Simulation summary

We ran r²SCAN on P substituting for N (next to 6 Y) in YScN2 (P-3m1) (1 in 24) and found that its lattice constant a is 3.350 Å, its lattice constant c is 16.43 Å, its mean distance from the doped site to its 6 nearest neighbours is 2.554 Å and its change in volume per atom is 2.311 %. When Ru4Rh5 (I4/mmm, tetragonal) is calculated with r²SCAN, the lattice constant a is 8.048 Å and the lattice constant c is 3.788 Å. When V2HfMoO8 (Cmm2, orthorhombic) is calculated with GGA-PBEsol, the lattice constant a is 6.555 Å, the lattice constant b is 6.674 Å, the lattice constant c is 5.846 Å, the density is 6.549 g/cm³, the mean distance to the nearest neighbour is 1.942 Å and the shortest distance between two atoms is 1.902 Å. We ran r²SCAN on a Bi atom occupying a Zn lattice site (BiZn) (site 2 of 2) in ordered Cd0.125Hg0.5Zn0.375Te (Cmm2, orthorhombic) (1 in 6) and found that its lattice constant a is 9.250 Å, its lattice constant b is 9.273 Å, its lattice constant c is 12.66 Å, its mean distance from the doped site to its 4 nearest neighbours is 3.037 Å and its change in volume per atom is 3.581 %. We ran r2SCAN+D3(BJ) on Sb substituting for Pt in TiPtTe4 (P-3m1) (1 in 4) and found that its lattice constant a is 3.921 Å, its lattice constant c is 12.49 Å, its mean distance from the doped site to its 6 nearest neighbours is 2.891 Å and its change in volume per atom is 4.604 %. We ran r²SCAN on an Au atom occupying a Hg lattice site (AuHg) (site 1 of 2) in ordered Hg0.4Zn0.6Te (Cm, monoclinic) (1 in 6) and found that its lattice constant a is 14.68 Å, its lattice constant b is 4.408 Å, its lattice constant c is 10.86 Å, its mean distance from the doped site to its 4 nearest neighbours is 2.718 Å and its change in volume per atom is -1.292 %. When AgTlSnF6 (P312, trigonal) is calculated with r²SCAN, the lattice constant a is 6.071 Å and the lattice constant c is 5.354 Å. We ran r²SCAN on a Co atom occupying a Ge lattice site (CoGe) in D019 Mn3Ge (1 in 6) and found that its lattice constant a is 5.264 Å, its lattice constant c is 4.270 Å, its mean distance from the doped site to its 12 nearest neighbours is 2.607 Å and its change in volume per atom is -8.815 %. We ran r²SCAN on Pd3Sn4 (C2/m, monoclinic) (remark: doubtful: two programs disagree under PBEsol) and found that its lattice constant a is 7.410 Å. When ordered BaAu3Si0.5Ge0.5 (P4mm, tetragonal) is calculated with r²SCAN (remark: doubtful: the k-mesh, or the interpolation on it, may be too coarse), the lattice constant a is 6.600 Å and the lattice constant c is 5.323 Å. When a C atom occupying a B lattice site (CB) in In2Ga2BAs5 (I-4m2, tetragonal) (1 in 5) is calculated with r²SCAN, the lattice constant a is 3.980 Å, the lattice constant c is 29.01 Å, the mean distance from the doped site to its 4 nearest neighbours is 2.253 Å and the change in volume per atom is 0.273 %. When an In atom occupying a Si lattice site (InSi) (next to 8 Mn and 6 Si) in Mn3Si4 (I4/mmm, tetragonal) (1 in 20) is calculated with GGA-PBEsol, the lattice constant a is 2.903 Å, the lattice constant c is 18.53 Å, the mean distance from the doped site to its 14 nearest neighbours is 2.699 Å and the change in volume per atom is 2.791 %. We ran GGA-PBEsol on a Mn atom occupying a Ni lattice site (MnNi) in NiFe (P63/mmc, hexagonal) (1 in 18) and found that its lattice constant a is 2.472 Å, its lattice constant c is 8.127 Å, its mean distance from the doped site to its 12 nearest neighbours is 2.490 Å and its change in volume per atom is -0.070 %. We ran HSE on a C atom occupying a Ga lattice site (CGa) (site 2 of 2) in monoclinic Ga2Se3 (1 in 12) and found that its lattice constant a is 6.837 Å, its lattice constant b is 11.76 Å, its lattice constant c is 6.620 Å and its change in volume per atom is -0.502 %. When a S atom occupying a Te lattice site (STe) in LaYO2Te (I4mm, tetragonal) (1 in 5) is calculated with r²SCAN, the lattice constant a is 3.997 Å, the lattice constant c is 12.79 Å, the mean distance from the doped site to its 22 nearest neighbours is 3.753 Å and the change in volume per atom is -1.743 %. When BaAgVTe3 (P21/m, monoclinic) is calculated with r²SCAN, the lattice constant a is 8.478 Å, the lattice constant b is 4.393 Å, the lattice constant c is 10.02 Å, the density is 6.327 g/cm³, the mean distance to the nearest neighbour is 2.905 Å and the β of the conventional cell is 107.3 °. When Ni8Cu (I4/mmm, tetragonal) is calculated with r²SCAN, the lattice constant a is 7.406 Å, the lattice constant c is 3.485 Å, the density is 9.262 g/cm³, the mean distance to the nearest neighbour is 2.443 Å and the shortest distance between two atoms is 2.431 Å. We ran GGA-PBEsol on a Pd atom occupying a Cu lattice site (PdCu) in delafossite LaCuO2 (R-3m, rhombohedral) (1 in 8) and found that its lattice constant a is 3.829 Å, its lattice constant c is 16.84 Å, its mean distance from the doped site to its 2 nearest neighbours is 1.948 Å and its change in volume per atom is 0.584 %. When stannite Cu2HgGeS4 (I-42m, tetragonal) is calculated with r²SCAN, the lattice constant a is 5.511 Å and the lattice constant c is 10.48 Å. As measured, it has a = 5.487, c = 10.542 Å (diffraction). We ran r²SCAN on Ta substituting for Hf in HfMoGa6 (P4/mmm) (1 in 4) and found that its lattice constant a is 3.796 Å, its lattice constant c is 8.677 Å, its mean distance from the doped site to its 12 nearest neighbours is 2.820 Å and its change in volume per atom is -0.941 %. We ran r²SCAN on B11 TiCu and found that its lattice constant a is 3.102 Å and its lattice constant c is 5.862 Å. When TiCu (P4/nmm) is measured, a = 3.118, c = 5.921 Å (θ-CuTi). When MnSi2 (I4/mmm, tetragonal) is calculated with GGA-PBEsol, the lattice constant a is 3.072 Å, the lattice constant c is 7.316 Å, the density is 5.344 g/cm³, the mean distance to the nearest neighbour is 2.411 Å and the shortest distance between two atoms is 2.384 Å. Experimentally, MnSi2 (phase not stated) has a density of 5.24 g/cm³ (286 K). When a Te atom occupying a Cu lattice site (TeCu) in delafossite ScCuO2 (R-3m, rhombohedral) (1 in 7) is calculated with r²SCAN, the lattice constant a is 3.204 Å, the lattice constant c is 17.45 Å, the mean distance from the doped site to its 2 nearest neighbours is 2.129 Å and the change in volume per atom is 1.730 %. We ran r²SCAN on an Ir atom occupying a Si lattice site (IrSi) in B20 NiSi (1 in 16) and found that its lattice constant a is 4.484 Å, its mean distance from the doped site to its 7 nearest neighbours is 2.548 Å and its change in volume per atom is 1.280 %.